Computed values

Compound; Symmetry; System; Theory; Result; experiment
hexagonal titanium cobalt phosphide (TiCo₆P₄); P6̄m2; -; r2SCAN; cell volume per atom 11.1 Å³ per atom; -
monoclinic TbCl₂F; C2/c; -; r2SCAN; "DOS effective mass of electrons m_de 3.25 m_e; DOS effective mass m_d* for holes 5.60 m_e; smallest vertical gap to the next band up among states near the conduction band edge 0.06 eV; smallest principal value of the conduction-band effective mass tensor 1.22 m_e; heaviest principal electron mass 3.98 m_e; absolute CBM offset between spin channels 0.00 eV"; -
Ni7PtSi8; P-1; (110) surface, no spin; r2SCAN; surface energy γ 1.86 J/m²; -
orthorhombic MgNiSiO₄; Pnma; -; r²SCAN+U; "modulus of rigidity 79 GPa; modulus of elasticity in tension 201 GPa"; -
triclinic Gd₈Al₇SiO₂₄; P1̄; -; r2SCAN; formation energy from the elements -3.49 eV per atom; -
orthorhombic Ti-Mo-Rh compound Ti₆MoRh₅; Cmmm; -; r2SCAN; formation energy from the elements -0.75 eV per atom; -
monoclinic potassium lithium platinum oxide (K₃LiPtO₄); C2/c; -; HSE06; "calculated minimum direct band gap 1.59 eV; calculated band-gap energy (incl. SOC) 1.66 eV; crystallographic density D_x 4.29 g/cm³; ΔE vs. competing phases -4 meV per atom"; -
Nb5Ga2Sn; Fmmm; -; r2SCAN; "crystallographic density D_x 8.53 g/cm³; ΔE vs. competing phases 8 meV per atom; atomisation energy per atom 5.50 eV per atom; electronic density of states at the Fermi level N(E_F) 0.67 per eV per atom"; -
rhombohedral Sc-Ru-Zn compound Sc₂RuZn₃; R3̄m; (112̄3) facet; r2SCAN; work function Φ 3.82 eV; -
monoclinic Ba-Au-Zn compound BaAu₂Zn₃; C2/m; compare: structure; PBEsol against the same structure relaxed again; PBEsol energy relative to the lower-energy structure in its trial report 48 meV per atom; -
monoclinic magnesium cadmium oxide (Mg₅CdO₆); C2/m; -; r²SCAN+rVV10; electron effective mass m* 0.35 m_e; -
monoclinic gallium aluminum nitride (GaAl₂N₃); Cm; -; DD-RSH-CAM; calculated DD-RSH-CAM band gap 5.46 eV; GaAl2N3 (alloy, P63mc): band gap 4.87 eV (film, optical transmittance and reflectance)
orthorhombic calcium tin arsenide (Ca₅Sn₂As₆); Pbam; (100) facet; RPBE; CO adsorption energy using the revised PBE functional of Hammer, Hansen and Nørskov -0.32 eV; -
ZrW2; Fd-3m; (111) surface; r2SCAN; work function Φ 3.00 eV; -
layered LiMoO₂; R3̄m; metal: Li; r2SCAN; "reduction limit V_red (vs. Li) 1.66 V; first-step Li uptake capacity 50 mAh/g; oxidative decomposition voltage relative to lithium metal 2.09 V; specific capacity for lithium removal in the first oxidation step 199 mAh/g"; -
Sc2Au2Tl; P4/mbm; (100) surface; r²SCAN+rVV10; surface energy γ 1.46 J/m²; -